Calculated properties

Formula  Space group  System  Theory  Calculated Eg [eV]  measured
GaAl2B5N8  Pm  -  PBEsol  3.92  -
cubic GaP  -  -  PBE0@PBE  2.98  band gap 2.25 eV (p-type)
orthorhombic CsPbBr3  Pnma  -  HSE06  3.72  -
wurtzite ZnS  P63mc  (11-20) surface, 9.5 Å film  LDA  2.49  bulk ZnS (2H, P63mc): band gap 3.91 eV (2 K, gap at Gamma)
CdI2-type HfSe2  -  2D sheet, thickness of 3 layers  LDA  0.25  bulk HfSe2 (CdI2 type, P-3m1): band gap 1.13 eV (indirect, optical absorption)
Y2LuScO6  R3  -  r2SCAN  4.83  -
3R-NbSe2  -  -  LDA (VWN)  0.00  NbSe2 (trigonal prismatic polymorph): band gap 0 eV (a metal, no gap)
Cd2SeTe  P3m1  (11-20) face, 11.0 Å thin film  HSEsol  2.10  -
rutile GeO2  -  (001) face, 4.3 Å thin film  PBEsol+D3(BJ)  0.70  bulk GeO2 (rutile, P42/mnm): band gap 4.68 eV (10 K, optical absorption)
LaYRu6Si4  P6/mmm  -  RPBE  0.00  -
Al2S3  R-3c  (10-11) surface, 7.5 Å film  HSEsol  3.61  bulk Al2S3 (α, P61): band gap 4.1 eV (300 K)
Cs2MnF6  Fm-3m  -  HSE06  5.43  -